Simulation summary

Compound & Space group & System & experiment & Functional & Remark & Result \\
\hline
NaTlIn$_2$C$_2$ & P$\bar{6}$m2, No. 187 & - & - & PET-MAD-S 1.6 (machine-learned potential) & - & formation energy from the elements 0.76 eV/atom \\
RbNiCl3 & P63/mmc & -2.25% biaxial strain in the (0001) plane & - & PBE & without LO-TO splitting & top zone-centre optical mode 274 cm-1 \\
CoCl$_2$ & - & 2D sheet, +1.5% uniaxial strain along the shortest lattice vector & - & PBEsol & without LO-TO splitting & top zone-centre optical mode 269 cm-1 \\
ZrTi2S6 & P-3m1 & - & - & PBE+rVV10L & doubtful: it includes the strain energy of another functional's geometry & formation energy from the elements -1.42 eV/atom \\
CoPt & Pm$\bar{3}$m, No. 221 & - & CoPt (P4/mmm): volume = 13.34 Å³/atom (diffraction) & vdW-DF-C09 & - & cell volume per atom 13.3 Å3/atom \\
TaSe$_2$ & - & 2D sheet, uniaxial strain of -2% in the sheet plane, transverse to the shortest primitive vector & - & PW91 & - & D(E) averaged from about 0.2 eV below to about 0.2 eV above E$_F$ 0.792 states/eV per atom \\
Ba$_2$TiRuO$_6$ & P4/mmm, No. 123 & - & - & r2SCAN & doubtful & net spin moment 0.20 μB/atom \\
SnSiC$_2$ & P3m1, No. 156 & ordered, space group P3m1, 38% unlike pairs & - & PBEsol & - & harmonic mean of the directional hole effective masses 0.500 m_0; E$_{rel}$ (reference: P3m1 ordering, 25% unlike pairs) -8.065 meV per atom \\
TiNbRu$_4$Al$_2$ & R$\bar{3}$m, No. 166 & - & - & PET-OMat-S (machine-learned potential) & - & formation energy from the elements -0.69 eV/atom \\
Ge7Si & P3m1 & - & - & GFN1-xTB (tight binding) & - & lowest zone-center optical phonon frequency (negative if imaginary) 42.30 cm-1 \\
Ga$_4$PAs$_3$ & Amm2, No. 38 & - & Ga4PAs3 (alloy, F-43m): band gap = 1.72 eV (film, photoluminescence) & B3PW91 & - & theoretical electronic band gap 1.91 eV \\
Cd$_2$As$_3$I & C2/c, No. 15 & (001) biaxial strain, ε = +3% & Cd2As3I (C2/c): a = 8.436, b = 9.594, c = 7.952 Å (diffraction structure refinement, on the paper's own axes) & PBEsol & - & unit-cell edge length a 8.660 Å; cell length b 9.855 Å; unit cell dimension c 7.801 Å; mass density 5.863 g/cm3; mean nearest-neighbour distance 2.617 Å; shortest center-to-vertex distance in the As coordination polyhedron 2.431 Å \\